NaHg (P63/mmc) was studied in r²SCAN, where its formation energy equals -0.21 eV/atom. In the lab, NaHg (Cmcm) shows a formation enthalpy of -47.3 kJ/mol (powder, 291 K, calorimetry).
Within PBE, GdPdTe (F-43m) is found to have a density of 8.54 g/cm³, an energy above competing phases of 201 meV/atom, a cohesive energy of 4.24 eV/atom and a states at Fermi level of 1.15 per eV per atom.
Within r²SCAN+rVV10, cubic LaAuSn (F-43m, #216) is found to have a density of 9.06 g/cm³, an energy above competing phases of 18 meV/atom and a cohesive energy of 4.78 eV/atom.
Mg2Ru5Sn3 (P63/mmc) was studied in r²SCAN, where its volume equals 16.3 Å³/atom.
hexagonal YScPd (P-62m, #189) was studied in r²SCAN, where its formation energy equals -0.64 eV/atom.
Within r²SCAN, orthorhombic W3CrB2 (Fmm2, #42) is found to have a largest atomic moment of 1.64 μB, a magnetisation of 0.27 T, a size of the spin polarisation at Fermi level of 43 % and a lead of parallel spins over the best other order of 15 meV per magnetic atom.
orthorhombic Cs2CuVSe4 (Fddd, #70) was studied in r²SCAN, where its volume equals 32.7 Å³/atom.
tetragonal K2FeVS4 (P4_222, #93) was studied in r²SCAN, where its largest atomic moment equals 3.07 μB, its magnetisation equals 0.00 T and its lead of parallel spins over the best other order equals -1.1 meV per magnetic atom.
orthorhombic Na2PdP2 (Pbca, #61) was studied in r²SCAN+rVV10, where its net magnetic moment equals 0.00 μB/atom.
trigonal Cs2PoO3 (P-3, #147) was studied in PBE, where its formation energy equals -1.30 eV/atom.
Within LDA, Ba3IrSi3N3 (P63/m) is found to have a volume of 25.5 Å³/atom.
monoclinic Tb4Nb2O11 (P2, #3) was studied in PBE, where its formation energy equals -3.17 eV/atom.